compound, symmetry, system, observed, theory, remark, result
FeGa2Se4, "P-42m, tetragonal", -, -, PBE, not the ground state, average DOS within approximately ±0.2 eV of the Fermi level 0.155 states/eV per atom; spin polarization ratio near the Fermi energy -99.51 %; largest atomic spin magnetic moment 3.431 μB
Fe7Ni, "P-6m2, hexagonal", -, -, PBEsol, -, average DOS within approximately ±0.2 eV of the Fermi level 1.245 states/eV per atom; spin polarization ratio near the Fermi energy -4.35 %; largest atomic spin magnetic moment 1.015 μB
TlNbSe2Te2, "P-6m2, hexagonal", -, -, rev-vdW-DF2, -, average DOS within approximately ±0.2 eV of the Fermi level 1.097 states/eV per atom
ZrMoN2, "P-6m2, hexagonal", -0.5% isotropic strain within the (0001) plane, -, vdW-DF-cx, -, average DOS within approximately ±0.2 eV of the Fermi level 0.380 states/eV per atom; average Fermi velocity 4.498 10⁵ m/s; E_strain 1.121 meV atom⁻¹; direction-averaged in-plane stress σip (positive for tension) -2.959 GPa
TaRuAgCo, "Pmmm, orthorhombic", -, -, LDA (VWN), -, average DOS within approximately ±0.2 eV of the Fermi level 0.736 states/eV per atom; average Fermi velocity 2.617 10⁵ m/s; spin polarization ratio near the Fermi energy -56.55 %; largest atomic spin magnetic moment 0.656 μB
Ta2VN3, "P-6m2, hexagonal", -, -, LDA, doubtful, average DOS within approximately ±0.2 eV of the Fermi level 0.085 states/eV per atom
LaZn2, "P6/mmm, hexagonal", under 1 GPa, -, PW91, -, average DOS within approximately ±0.2 eV of the Fermi level 0.788 states/eV per atom; average Fermi velocity 4.183 10⁵ m/s
InAs, "P63/mmc, hexagonal", -, "InAs (F-43m): shear modulus 28 GPa, Young's modulus 76 GPa (polycrystal), Poisson's ratio 0.3", PBEsol, -, average DOS within approximately ±0.2 eV of the Fermi level 0.395 states/eV per atom; average Fermi velocity 7.751 10⁵ m/s; shear modulus (VRH average) 24.44 GPa; Young's modulus (Voigt–Reuss–Hill average) 65.66 GPa; ΔE relative to the ZB phase 184.5 meV atom⁻¹; Poisson's ratio (Voigt–Reuss–Hill average) 0.343
ZrTa2TiSi4, Pmmm, -, -, revPBE, -, average DOS within approximately ±0.2 eV of the Fermi level 0.482 states/eV per atom
L12 Ni3Pt, Pm-3m, -, -, optB86b-vdW, -, average DOS within approximately ±0.2 eV of the Fermi level 1.652 states/eV per atom; spin polarization ratio near the Fermi energy -65.14 %; shear modulus (VRH average) 94.16 GPa; Young's modulus (Voigt–Reuss–Hill average) 247.1 GPa; elastic modulus C11 295.7 GPa; elastic modulus C12 181.3 GPa
Cu2FeGeS4, "I-42m, tetragonal", uniaxial [001] strain of -0.8%, "Cu2FeGeS4 (I-42m): ordered moment 3.5 μB (for Fe, give or take 0.3, at 4.2 K, by neutron diffraction, on a powder)", PBE, not the ground state, average DOS within approximately ±0.2 eV of the Fermi level 0.234 states/eV per atom; spin polarization ratio near the Fermi energy -51.67 %; largest atomic spin magnetic moment 2.993 μB; E_strain 0.209 meV atom⁻¹; σ_uniaxial (tensile > 0) -0.462 GPa
SnPtTe4, "P2/m, monoclinic", uniaxial [010] strain of -2.4%, -, PBEsol, -, average DOS within approximately ±0.2 eV of the Fermi level 0.382 states/eV per atom; E_strain 3.691 meV atom⁻¹; σ_uniaxial (tensile > 0) -1.744 GPa